Calculated properties

Formula; Symmetry; System; Functional; Remark; Result; experiment
pyrite-type PtN₂; -; platinum-site antimony, on 1 of 16 sublattice sites; hybrid DFT (HSE06); doubtful: it includes the strain energy of another functional's geometry; substitutional energy 2.90 eV; -
Sc₆P₃As₂Sb; P-1, #2; scandium-site strontium (next to 2 As, 3 P and 1 Sb), on 1 of 18 sublattice sites; hybrid DFT (HSE06); -; density of electronic states g(E) within roughly 0.4 eV on either side of the Fermi level 0.121 states/eV per atom; -
Nb4AlC3; P63/mmc; -; DFT (r2SCAN); -; "lattice parameter a 3.142 Å; c 24.26 Å"; a = 3.123, c = 24.109 Å (413 MAX phase)
2H-MoSe2; P63/mmc; -; HSE06+D3(BJ); -; "calculated widest DOS gap near the Fermi level EF 1.379 eV; calculated ε(lowest unoccupied) − ε(highest occupied) 1.379 eV"; band gap = 1.08 eV (2H, 300 K, photocurrent spectroscopy)
V2W; P-3m1; (10-10) surface, 7.3 Å film; r2SCAN+D3(BJ); -; surface energy γ 3.66 J/m²; -
ZrPt₂Se₅Te; Cm, #8; -; r2SCAN+rVV10; doubtful; electron band mass 1.40 m_e; -
L12 VIr₃; -; vanadium-site magnesium, 12.5% Mg substitution; hybrid DFT (HSE06); -; density of electronic states g(E) within roughly 0.4 eV on either side of the Fermi level 0.372 states/eV per atom; -
Sc₅SbBi₄; Immm, #71; neutral missing scandium atom (site 2 of 3), supercell of 30 atoms; DFT (r2SCAN); -; "average outward displacement of the defect's nearest neighbors -0.061 Å; largest host-atom relaxation distance 0.067 Å"; -
Na2HgSe2; I4/mmm; (100) surface, 10.6 Å film; hybrid DFT (HSE06); -; "nearest-neighbor distance averaged over all atoms 2.589 Å; film thickness measured between the outermost atomic centers 8.761 Å; shortest interatomic contact 2.417 Å"; -
MoSn₄S₁₀ (molybdenum tin sulfide); C2/m, #12; -; PBEsol+DMFT; -; "highest long-lived on-site d-electron moment in the paramagnetic (PM) phase 1.437 μB; maximum instantaneous local moment of a d shell 2.186 μB"; -
ordered In₀.₆Ga₀.₄P₀.₈Sb₀.₂; Cm, #8; (010) surface, 8.2 Å thick film; HISS; -; calculated direct band gap 2.058 eV; -
majindeite (Mg₂Mo₃O₈); -; -; DFT-PBEsol; doubtful: a label or description may not fit the structure that was computed; density of electronic states g(E) within roughly 0.4 eV on either side of the Fermi level 0.076 states/eV per atom; -